{"compound": "trigonal BaSrAl4O8", "space_group": "P-31m", "method": "PBEsol", "remark": "without LO-TO splitting", "top optical phonon [cm-1]": 924}
{"compound": "rhombohedral Ga7P3As4", "space_group": "R3m", "method": "PET-OMAD-S (machine-learned potential)", "remark": "without LO-TO splitting", "top optical phonon [cm-1]": 363}
{"compound": "ScSi2", "space_group": "P6/mmm", "system": "on the lattice of YSi2", "method": "HSE06", "remark": "without LO-TO splitting", "top optical phonon [cm-1]": 396}
{"compound": "zircon ScVO4", "method": "r2SCAN", "remark": "without LO-TO splitting", "top optical phonon [cm-1]": 939, "lab value": "highest zone-centre phonon 914.2 cm⁻¹ (powder, Raman)"}
{"compound": "HfAuCu4", "space_group": "F-43m", "system": "at 2 GPa", "method": "HSE06", "remark": "without LO-TO splitting", "top optical phonon [cm-1]": 334}
{"compound": "tetragonal Ti4Fe", "space_group": "I4/m", "method": "MACE-MPA-0 (machine-learned potential)", "remark": "without LO-TO splitting", "top optical phonon [cm-1]": 227}
{"compound": "Y2C electride", "method": "HSE12s", "remark": "without LO-TO splitting", "top optical phonon [cm-1]": 405}
{"compound": "rhombohedral Hf2W3Mn", "space_group": "R-3m", "method": "optPBE-vdW", "remark": "without LO-TO splitting", "top optical phonon [cm-1]": 294}
{"compound": "hexagonal SrAuAs", "space_group": "P-6m2", "system": "on the lattice of SrAuP", "method": "SevenNet-l3i5 (machine-learned potential)", "remark": "without LO-TO splitting", "top optical phonon [cm-1]": 199}
{"compound": "tetragonal LaPtIn3", "space_group": "I4mm", "system": "+2% biaxial strain in the (001) plane, other dimensions held", "method": "PET-OMAD-S (machine-learned potential)", "remark": "doubtful: it relaxed to a cell whose proportions differ from the given one's by over 8%; without LO-TO splitting", "top optical phonon [cm-1]": 176}
{"compound": "cubic Pb2FeWO6", "space_group": "Fm-3m", "system": "on the lattice of Ba2FeWO6", "method": "r2SCAN", "remark": "without LO-TO splitting", "top optical phonon [cm-1]": 725}
{"compound": "tetragonal MgYLu2O", "space_group": "P4/mmm", "method": "PBEsol", "remark": "without LO-TO splitting", "top optical phonon [cm-1]": 387}
{"compound": "Mg4TaPN6", "space_group": "Cm", "method": "PET-OMAD-S (machine-learned potential)", "remark": "without LO-TO splitting", "top optical phonon [cm-1]": 917}
{"compound": "PtCuAl", "space_group": "P-3m1", "method": "HSE06", "remark": "without LO-TO splitting", "top optical phonon [cm-1]": 302}
{"compound": "orthorhombic MgLaNO", "space_group": "Pmc21", "method": "HSE06", "remark": "without LO-TO splitting", "top optical phonon [cm-1]": 529}
{"compound": "hexagonal Zr3CoPtNiAl3", "space_group": "P-6", "method": "PBEsol", "remark": "without LO-TO splitting", "top optical phonon [cm-1]": 332}
{"compound": "RbTlCuAuI4", "space_group": "C2", "system": "+1% uniaxial strain along [100]", "method": "r2SCAN", "remark": "without LO-TO splitting", "top optical phonon [cm-1]": 243}
{"compound": "tetragonal Hf2TaNbC4", "space_group": "I4/mmm", "method": "PBEsol", "remark": "without LO-TO splitting", "top optical phonon [cm-1]": 678}
{"compound": "monoclinic GeClBr", "space_group": "C2/m", "method": "rVV10", "remark": "doubtful: it relaxed to a cell whose proportions differ from the given one's by over 8%; without LO-TO splitting", "top optical phonon [cm-1]": 218}
{"compound": "triclinic RbAsCl3F", "space_group": "P1", "system": "-3% biaxial strain in the (001) plane", "method": "PBEsol", "remark": "without LO-TO splitting", "top optical phonon [cm-1]": 598}
{"compound": "tetragonal HfTaGa", "space_group": "P4/nmm", "method": "PBEsol", "remark": "without LO-TO splitting", "top optical phonon [cm-1]": 223}
{"compound": "tetragonal KCl2", "space_group": "I4/mmm", "system": "on the lattice of RbCl2", "method": "MACE-MPA-0 (machine-learned potential)", "remark": "without LO-TO splitting", "top optical phonon [cm-1]": 373}
{"compound": "tetragonal CaPdAl6", "space_group": "P4/mmm", "system": "-2.4% biaxial strain in the (001) plane, other dimensions held", "method": "r2SCAN", "remark": "without LO-TO splitting", "top optical phonon [cm-1]": 429}
{"compound": "tetragonal V2Ru", "space_group": "I4/mmm", "method": "r2SCAN", "remark": "without LO-TO splitting", "top optical phonon [cm-1]": 368}
{"compound": "Ag2ZnSiS4", "space_group": "I-4", "method": "r2SCAN", "remark": "without LO-TO splitting", "top optical phonon [cm-1]": 496}
{"compound": "loellingite FeAs2", "method": "MACE-MPA-0 (machine-learned potential)", "remark": "without LO-TO splitting", "top optical phonon [cm-1]": 267}
{"compound": "O", "space_group": "Cmcm", "method": "PET-OMat-S+D3(BJ) (machine-learned potential)", "remark": "without LO-TO splitting", "top optical phonon [cm-1]": 1575}
{"compound": "SrAl2O4", "space_group": "P21", "method": "r2SCAN+D3(BJ)", "remark": "without LO-TO splitting", "top optical phonon [cm-1]": 907}
{"compound": "tetragonal LiBiOSe", "space_group": "P4/nmm", "method": "r2SCAN+D3(BJ)", "remark": "without LO-TO splitting", "top optical phonon [cm-1]": 482}
{"compound": "orthorhombic CsAuMgTe2", "space_group": "Cmme", "system": "+1.5% biaxial strain in the (010) plane", "method": "r2SCAN", "remark": "without LO-TO splitting", "top optical phonon [cm-1]": 280}
{"compound": "tetragonal MgIn3", "space_group": "I4/mmm", "method": "AM05", "remark": "without LO-TO splitting", "top optical phonon [cm-1]": 180}
{"compound": "tetragonal LuRu2B2", "space_group": "I4/mmm", "method": "r2SCAN", "remark": "without LO-TO splitting", "top optical phonon [cm-1]": 588}